* L12 Fe$_3$Pd in No. 221, (111) surface, 8.5 Å film: vdW-DF (remark: doubtful: it includes the strain energy of another functional's geometry) surface energy 1.80 J/m²
* orthorhombic calcium gallium antimonide Ca$_2$GaSb in No. 38: PET-OMAD-S (machine-learned potential) energy of formation -0.74 eV per atom
* hexagonal lithium calcium phosphide LiCaP in No. 189, (10-10) surface, 6.0 Å film: HSE06@PBE calculated band gap 1.29 eV
* monoclinic tantalum molybdenum selenide TaMoSe$_4$ in No. 8, 2D sheet, 2 layers: optB88-vdW density of states within about 0.2 eV of the Fermi level 0.583 states/eV per atom
* orthorhombic As1 Ba8 Bi2 P1 in No. 38: DFT-PBE density 5.382 g/cm³, mean distance to the nearest neighbour 3.432 Å, lattice constant a 7.397 Å, lattice constant b 7.324 Å, lattice constant c 18.48 Å, mean distance from As to its 9 nearest neighbours 3.653 Å
* monoclinic Bi4 Sb2 Te9 in No. 8, 2D sheet, 1 layer: PET-MAD-S 1.6+D3(BJ) (machine-learned potential) energy of formation -0.18 eV per atom
* NiO in R-3m: DFT-PBE largest spin moment on one atom 1.405 μB [experimental value: ordered moment = 1.94 μB (for Ni, 2 K, neutron powder diffraction)]
* monoclinic niobium arsenide NbAs$_2$ in No. 12: DFT-PBEsol volume 17.7 Å³ per atom [experimental value: volume = 18.01 Å³/atom (295 K, diffraction)]